Calculated properties

We ran HSE06 on ordered Cd₀.₂Zn₀.₈Se₀.₈S₀.₂ in Imm2 and found that its ΔHf is -0.86 eV/atom.
We ran r²SCAN on SrWO₄ (strontium tungsten oxide) in P4/nbm and found that its ΔHf is -2.84 eV/atom. In experiments on SrWO4 (I41/a), the formation enthalpy is -1639 kJ/mol (298 K, Barin's thermochemical tables).
When the Lu-Ta-Bi compound Lu₆TaBi₂ in P6̄2m is calculated with r²SCAN, the ΔHf is -0.40 eV/atom.
When K₄Ge₂Si₃O₁₂ in R3̄c is calculated with r²SCAN, the ΔHf is -2.31 eV/atom.
When Ga₃O₃N in R3̄m is calculated with r2SCAN+rVV10, the ΔHf is -1.68 eV/atom.
We ran r²SCAN on PbCuO₂ (lead copper oxide) in Imma and found that its ΔHf is -0.97 eV/atom.
When orthorhombic LaTaO₄ is calculated with r²SCAN, the ΔHf is -3.52 eV/atom.
We ran r2SCANh on Sr₂₄ZrSn₃O₃₂ (strontium zirconium tin oxide) in Pm3̄m and found that its ΔHf is -2.88 eV/atom.